{"compound": "zircon-type HfSiO4", "system": "neutral Si_Hf, 36-atom supercell", "method": "HSE06@PBE", "computed largest eigenvalue gap in the neighborhood of the Fermi level [eV]": 5.103, "computed HOMO-LUMO energy gap ΔE_HL [eV]": 5.103, "lab value": "undoped HfSiO4 (amorphous): band gap 6.0 eV"}
{"compound": "CaMg2Bi2", "space_group": "P-3m1", "method": "LDA", "computed largest eigenvalue gap in the neighborhood of the Fermi level [eV]": 0.609, "computed HOMO-LUMO energy gap ΔE_HL [eV]": 0.609}
{"compound": "GaAl3O6", "space_group": "R3", "system": "neutral V_Al (site 1 of 3), 40-atom supercell", "method": "PBE", "computed largest eigenvalue gap in the neighborhood of the Fermi level [eV]": 4.360, "computed HOMO-LUMO energy gap ΔE_HL [eV]": 0.000, "lab value": "GaAl3O6 (alloy, R-3c): band gap 7.88 eV (film, XPS energy-loss onset)"}
{"compound": "ScInAlN3", "space_group": "P3m1", "system": "neutral V_In, 24-atom supercell", "method": "r2SCAN", "remark": "doubtful: the moment doesn't fit the electron count, so bands are partly filled on this k-mesh", "computed largest eigenvalue gap in the neighborhood of the Fermi level [eV]": 1.925, "computed HOMO-LUMO energy gap ΔE_HL [eV]": 0.000}
{"compound": "β-Si3N4", "space_group": "P63/m", "system": "Ge_Si, 1-in-12 replacement", "method": "HSE06@PBE", "computed largest eigenvalue gap in the neighborhood of the Fermi level [eV]": 5.613, "computed HOMO-LUMO energy gap ΔE_HL [eV]": 5.613, "lab value": "undoped Si3N4 (amorphous): band gap 5.0 eV (stoichiometric)"}
{"compound": "CsCl", "space_group": "Cmmm", "system": "-3% biaxial strain in the (110) plane", "method": "PBE", "computed largest eigenvalue gap in the neighborhood of the Fermi level [eV]": 5.096, "computed HOMO-LUMO energy gap ΔE_HL [eV]": 5.096, "lab value": "unstrained CsCl (Pm-3m): band gap 8.3 eV"}
{"compound": "SiGe", "space_group": "Cm", "system": "Bi substituting for Ge (next to 1 Ge and 3 Si), under -1% of biaxial strain in the (10-10) plane ({211} on the underlying cubic axes), 1 in 27", "method": "r2SCAN", "computed largest eigenvalue gap in the neighborhood of the Fermi level [eV]": 0.453, "computed HOMO-LUMO energy gap ΔE_HL [eV]": 0.000, "lab value": "Si0.5Ge0.5 (alloy, amorphous): optical gap 1.43 eV (film, hydrogenated a-Si,Ge:H, about 50 at.% Ge, magnetron sputtered, Tauc plot)"}
{"compound": "AlAs", "system": "Sn_As, 1-in-16 replacement", "method": "mBJ", "computed largest eigenvalue gap in the neighborhood of the Fermi level [eV]": 1.598, "computed HOMO-LUMO energy gap ΔE_HL [eV]": 0.000, "lab value": "undoped AlAs (cubic, F-43m): band gap 2.16 eV (indirect)"}
{"compound": "MgCd3Zn2S6", "space_group": "P3m1", "system": "In_Cd (site 2 of 3), 1-in-9 replacement", "method": "PBE", "computed largest eigenvalue gap in the neighborhood of the Fermi level [eV]": 1.114, "computed HOMO-LUMO energy gap ΔE_HL [eV]": 0.000}
{"compound": "LiGaSiO4", "space_group": "C2/m", "system": "neutral O vacancy (4-fold site), 28-atom cell", "method": "LDA", "computed largest eigenvalue gap in the neighborhood of the Fermi level [eV]": 2.444, "computed HOMO-LUMO energy gap ΔE_HL [eV]": 2.444}
{"compound": "WMo3S3Se5", "space_group": "P3m1", "method": "PBE0@PBE", "computed largest eigenvalue gap in the neighborhood of the Fermi level [eV]": 1.771, "computed HOMO-LUMO energy gap ΔE_HL [eV]": 1.771}
{"compound": "N-phase NaNbO3", "method": "HSE06", "computed largest eigenvalue gap in the neighborhood of the Fermi level [eV]": 4.150, "computed HOMO-LUMO energy gap ΔE_HL [eV]": 4.150, "lab value": "NaNbO3 (Pbcm): band gap 3.4 eV (approximate typical value)"}
{"compound": "GaAlN2", "space_group": "Pmn21", "method": "HSE06", "computed largest eigenvalue gap in the neighborhood of the Fermi level [eV]": 4.279, "computed HOMO-LUMO energy gap ΔE_HL [eV]": 4.279}
{"compound": "demicheleite-(Cl) (BiSCl)", "space_group": "Pnma", "system": "neutral S-on-Cl antisite, 24-atom cell", "method": "HSE06@PBE", "computed largest eigenvalue gap in the neighborhood of the Fermi level [eV]": 1.300, "computed HOMO-LUMO energy gap ΔE_HL [eV]": 0.867, "total magnetic moment per cell [μ_B]": 1, "largest local spin magnetic moment μ_spin [μ_B]": 0.361, "lab value": "undoped BiSCl (SbSI type, Pnma): band gap 1.89 eV"}
{"compound": "PbSi5C6", "space_group": "P3m1", "method": "PBE", "computed largest eigenvalue gap in the neighborhood of the Fermi level [eV]": 0.325, "computed HOMO-LUMO energy gap ΔE_HL [eV]": 0.325}
{"compound": "Ti2Pt2GeSi", "space_group": "P-4m2", "system": "Cu_Pt, 1-in-16 replacement", "method": "PBE", "computed largest eigenvalue gap in the neighborhood of the Fermi level [eV]": 0.928, "computed HOMO-LUMO energy gap ΔE_HL [eV]": 0.000}